DFT results

Formula; Symmetry; Case; Functional; Remark; Result; experimental value
Si2CN4; Aea2; -; PBEsol; -; calculated direct band gap 4.326 eV; -
InGaAlSbP4; Pm; -; LAK; doubtful: it includes the strain energy of another functional's geometry; ΔH_mix relative to InGaAl2P4 (Amm2) and InGaSb2P4 (Amm2) 28.41 meV per atom; -
Mg2GeO4 (magnesium orthogermanate); Imma; pressure: 8 GPa; r2SCAN+SOC; -; cell volume per atom 9.8 Å³ per atom; Mg2GeO4 (Fd-3m) at ambient pressure: volume 10.01 Å³/atom (diffraction)
In3AlP4; Amm2; -; PBEsol; -; cell volume per atom 24.0 Å³ per atom; -
CdSb2; Pna21; -; PBEsol; -; cell volume per atom 35.1 Å³ per atom; -
AgScTe2; P3m1; -; r2SCAN; without LO-TO splitting; maximum zone-center phonon frequency (no LO-TO splitting) 227 cm^-1; -
hexagonal Ga2S3; P61; +2% biaxial strain in the (0001) plane, other dimensions held; DD-r2SCANH; -; calculated energy band gap 3.48 eV; unstrained Ga2S3 (α, monoclinic, Cc): optical gap 3.44 eV
Nb2Ta3TiC6; P3m1; -; MACE-MPA-0 (machine-learned potential); -; "modulus of rigidity (Hill average) 201.5 GPa; E_Hill 504.6 GPa; second-order elastic constant C11 593.6 GPa; second-order elastic constant C12 194.1 GPa; second-order elastic constant C13 227.1 GPa; second-order elastic constant C33 569.9 GPa"; -
Be4SO3; Amm2; under biaxial strain of -1% in the (001) plane; SevenNet-0 (machine-learned potential); -; "total energy per atom referenced to zero strain 1.953 meV per atom; mean in-plane stress σ∥ (positive = tensile) -3.613 GPa"; -
Pb3GeS3Se; Pmmm; constrained to the SnPb3S3Se lattice; r2SCAN; -; minimum optical phonon frequency ω_min at the Γ point (imaginary modes negative) -166.5 cm^-1; -
AuCs5O2Se; P4/mmm; constrained to the Cs5AuO2Te lattice; DD-r2SCANH; -; calculated energy band gap 3.47 eV; -
ZnAl2Se4; I-4; -; r2SCAN; -; cell volume per atom 24.1 Å³ per atom; volume 23.58 Å³/atom (diffraction)
ZnAgPd2; P4/mmm; -; HSE06; -; "second-order elastic constant C33 147.8 GPa; second-order elastic constant C44 75.42 GPa; Poisson's ratio from the Hill-averaged bulk and shear moduli 0.345; vL (polycrystal) 4.242 km s⁻¹; transverse sound velocity vt of the polycrystalline aggregate 2.062 km s⁻¹; Debye characteristic temperature from elastic data 278.3 K"; -
Ga4AlAs2Sb3; Imm2; -; HSE06; -; formation enthalpy -0.33 eV per atom; -
Sr2MgLi; P4mm; -; HSE06; -; formation enthalpy -0.01 eV per atom; -
ordered SnTe0.25Se0.25S1.5; R3m; -; PBEsol+D3(BJ); -; "modulus of rigidity (Hill average) 25.23 GPa; E_Hill 63.49 GPa; maximum phonon frequency at Γ (simulation cell) 313.4 cm^-1; ΔH_mix relative to Sn2SeS3 (R-3m) and Sn2TeS3 (R-3m) 3.448 meV per atom; Poisson's ratio from the Hill-averaged bulk and shear moduli 0.258; vL (polycrystal) 3.874 km s⁻¹"; -